Computed values

We ran DD-r2SCANH on monoclinic Na4O(O2) (#10) and found that its minimum direct energy gap less the fundamental gap with the dielectric-dependent hybrid DD-r²SCANH is 0.02 eV.
We ran r²SCAN on Suzuki-type Li6MgCl8 (#225) and found that its atomic volume is 18.0 Å3/atom.
When tetragonal YNb4TcRu4 (#83) is calculated with r²SCAN, the ΔE vs. competing phases is 42 meV/atom and the DOS at the Fermi level is 0.65 per eV per atom.
We ran r²SCAN on YB6 (Pm-3m) and found that its volumetric mass density is 3.73 g/cm3, its ΔE vs. competing phases is 13 meV/atom, its E_coh per atom is 6.36 eV atom⁻¹ and its DOS at the Fermi level is 0.11 per eV per atom. Measurements on YB6 (Pm-3m) find a density of 3.7 g/cm³.
We ran r2SCAN+U on SrNiF6 (R-3) and found that its atomic volume is 11.9 Å3/atom. Experimentally, SrNiF6 (R-3m) has a volume of 12.02 Å³/atom (diffraction).
When triclinic ordered LiBr1.5Cl0.5O2 (#1) is calculated with r²SCAN, the optical permittivity ε_opt is 3.26.
We ran HSE on Li3GeSb3Te7 (R3) and found that its calculated minimum direct band gap is 1.05 eV.
We ran GGA-PBEsol on cubic YPd6Pb (#225) and found that its electrical resistivity due to phonon scattering at room temperature along the least resistive direction is 13.19 μΩ cm, its ratio of the resistivity along the least conductive direction to that along the most conductive is 1.00, its ρ_ph(77 K) from Ziman's resistivity formula is 2.44 μΩ cm, its temperature coefficient of the phonon-limited resistivity at room temperature is 0.35 % per K, its Drude scattering time τ at room temperature is 41.8 fs and its PBEsol plasma energy is 2.98 eV.
We ran Boltzmann equation in r2SCAN+rVV10 on orthorhombic CsLa2CuSe4 (#63) and found that its orientation-averaged phonon thermal conductivity at room temperature from r²SCAN Boltzmann transport calculations is 1.95 W m⁻¹ K⁻¹.
When hexagonal TiVB4 (#191) is calculated with GGA-PBEsol, the electrical resistivity due to phonon scattering at room temperature along the least resistive direction is 7.13 μΩ cm, the ratio of the resistivity along the least conductive direction to that along the most conductive is 1.14, the ρ_ph(77 K) from Ziman's resistivity formula is 0.27 μΩ cm, the temperature coefficient of the phonon-limited resistivity at room temperature is 0.51 % per K, the Drude scattering time τ at room temperature is 20.8 fs and the PBEsol plasma energy is 5.62 eV.
We ran r²SCAN on trigonal LiYMgSb2 (#156) and found that its formation energy from the elements is -0.95 eV atom⁻¹.
When Yb3Mg (Pm-3m) is calculated with r2SCAN+rVV10, the total magnetic moment per atom is 0.00 μ_B/atom.